Calculated properties

Ruddlesden–Popper dipotassium nickel tetrafluoride, +3.38% shear strain between [100] and [001]; DFT (PBEsol); net spin moment 0.00 μB per atom
PbWS₂Te₂ (P3m1); DFT-LDA; mean atomic volume 22.8 Å³/atom
LiSrGaP₂ (I-4m2), on the lattice of LiBaGaP2; HSE06@PBE; calculated smallest direct gap 1.561 eV
Cd₂ZnS₃ (P3m1); DFT (PBE); Voigt–Reuss–Hill shear modulus 20.28 GPa; Young's modulus (Voigt–Reuss–Hill average) 54.42 GPa; single-crystal elastic constant C11 86.66 GPa; single-crystal elastic constant C12 41.35 GPa; single-crystal elastic constant C13 38.64 GPa
LaYIn2O6 (P3m1), at 6 GPa; mBJ; m_h* (harmonic average over directions) 4.227 m0
SnZnO₂, 2D form; r2SCAN meta-GGA (remark: doubtful); ionization potential 6.33 eV
PbBaZr2O6 (P4/mmm), +2% uniaxial strain along [100], other dimensions held; r2SCAN meta-GGA; mean nearest-neighbour distance 2.269 Å; shortest Zr nearest-neighbour distance 2.069 Å; longest Zr–X distance (X = first-shell neighbor) 2.134 Å
cubic LaAlO3 (Pm-3m), +2.4% biaxial strain in the (111) plane, other dimensions held; rSCAN; CBM effective mass 0.58 m0
YNiSi3 (Cmmm); LAK (remark: doubtful); N(E) within ~0.2 eV of E_F 0.244 states/eV per atom
LiZr₂NiIn (Cmmm), -0.5% biaxial strain in the (001) plane; DFT (PBE); calculated bandgap 0.00 eV
wurtzite Si₀.₅Ge₀.₅ (P6₃mc); GFN1-xTB (tight binding); Voigt–Reuss–Hill shear modulus 37.99 GPa; Young's modulus (Voigt–Reuss–Hill average) 97.62 GPa; total-energy difference E − E_P3m1 7.06 meV per atom; Poisson's ratio (Hill) 0.285; Vickers hardness predicted by an empirical model 5.736 GPa
Ge3Si5 (Pm); r2SCAN meta-GGA; E_form 0.01 eV atom⁻¹
MoRh3 (Pm-3m), on the lattice of NbRh3; PBEsol+SOC; N(E) within ~0.2 eV of E_F 0.966 states/eV per atom; mean Fermi velocity ⟨v_F⟩ 3.705 10⁵ m/s
KCuH₃ (I4/mcm), +3% biaxial strain in the (001) plane; DFT (PBE); mean atomic volume 12.8 Å³/atom
SnZnSi2O6 (C2/c), +2.25% biaxial strain in the (100) plane; CHGNet 0.3.0 (machine-learned potential); mean atomic volume 14.5 Å³/atom
ordered AlSe₀.₇₅S₀.₂₅ (P3m1); PBEsol+D3; mean atomic volume 23.5 Å³/atom
RuO₂ (ruthenia) (I4₁/amd); LAK (remark: doubtful: it includes the strain energy of another functional's geometry); total-energy difference E − E_Pa-3 118.5 meV per atom
chalcopyrite silver indium disulfide; DFT-LDA; lowest Γ-point phonon frequency excluding acoustic modes (imaginary reported as negative) 33.05 cm^-1
Cd₄SSe₂Te (P3m1), +0.75% biaxial strain in the (0001) plane; DFT (PBE); mean atomic volume 30.4 Å³/atom
Cr2AlTaSe6 (R3); DFT (PBE); N(E) within ~0.2 eV of E_F 0.382 states/eV per atom; spin polarization ratio near the Fermi energy -2.63 %; maximum local spin moment 3.160 μ_B
NiO (nickelous oxide) (R-3m), +1% biaxial strain in the (11-20) plane; DFT (PBEsol); maximum local spin moment 1.269 μ_B; E_strain 1.503 meV per atom; mean in-plane stress σ_∥ (positive = tensile) 2.943 GPa [lab value: unstrained NiO (NaCl type, rhombohedrally distorted, R-3m): ordered moment 1.8 μB (for Ni)]
CuF₂ (copper difluoride), 2D form, -1.2% biaxial strain in its plane; PBEsol+U; electron affinity χ 5.95 eV
ordered Mg₀.₄Zn₀.₆O (Cm), -1.5% biaxial strain in the (001) plane; r2SCAN meta-GGA (remark: doubtful); m_h* (harmonic average over directions) 0.845 m0
ScCu₂PS₂ (I4/mmm); MACE-MPA-0 (machine-learned potential); E_form -0.51 eV atom⁻¹
MnCrF₄ (Cmmm); DFT (PBEsol); N(E) within ~0.2 eV of E_F 0.360 states/eV per atom; spin polarization ratio near the Fermi energy -100 %; maximum local spin moment 4.483 μ_B
HfSi₂O₆ (C222), at 2 GPa; DFT-LDA (remark: doubtful); m_h* (harmonic average over directions) 1.868 m0
PbSnSSe (Pmm2); DFT (PBE); mean atomic volume 27.6 Å³/atom
GeSiO4 (P63), at 12 GPa; GW (G0W0 from PBE); calculated bandgap 7.58 eV
Co4NiSi10 (Immm); r2SCAN meta-GGA; longest Si–X distance (X = first-shell neighbor) 2.683 Å
Si₂CO₆ (C2), +1% uniaxial strain along [010]; DFT (PBE); length of lattice vector a 7.663 Å; unit-cell parameter b 4.928 Å; c-axis lattice parameter 5.122 Å; mass density 2.819 g cm⁻³; mean nearest-neighbour distance 1.496 Å; shortest O nearest-neighbour distance 1.396 Å
InTe (Pm-3m); DFT (PBE) (remark: doubtful); N(E) within ~0.2 eV of E_F 0.553 states/eV per atom
α-gallium sesquioxide (R-3c); DFT (PBE); lowest Γ-point phonon frequency excluding acoustic modes (imaginary reported as negative) 143.5 cm^-1; ⟨ε_∞⟩ 4.487; directionally averaged long-wavelength refractive index 2.118; Δn (n_e − n_o) -0.027 [lab value: electronic permittivity 3.69 (α, corundum); Ga2O3 (R-3c): refractive index 2.01 (film, 269 nm, at 633 nm, spectroscopic ellipsometry)]